Formula	Symmetry	System	Functional	Theoretical minimum direct energy gap [eV]	lab value
lead bromide	#64	sheet, 2 layers	DFT-LDA	2.573	bulk PbBr2 (Pnma): optical gap = 3.97 eV (8 K, polarized reflectance)
KNaI2	R-3m	(11-20) surface, 9.4 Å film	DFT (PBEsol)	3.448	-
SiGe	#166	-	HSE06 hybrid DFT	1.470	-
Ge₄Se₃Te	#36	sheet, 2 layers	HSE06@PBE	0.969	-
(101̄1) indium sulfide surface	#167	11.0 Å film	PBE+D3	1.054	bulk In2S3 (β, tetragonal, spinel type, I41/amd): smallest direct gap = 2.03 eV
NaBiS2	R-3m	(11-20) surface, 4.0 Å film	HSE06@PBE	3.316	NaBiS2 (alloy, Fm-3m): band gap = 1.4 eV (nanostructure, optical absorption)
HfTiO4	I-4m2	(100) surface, 9.7 Å film	DFT-LDA	2.637	-
CaHgF4	Cmmm	(100) surface, 10.9 Å film	HSE06@PBE	4.016	-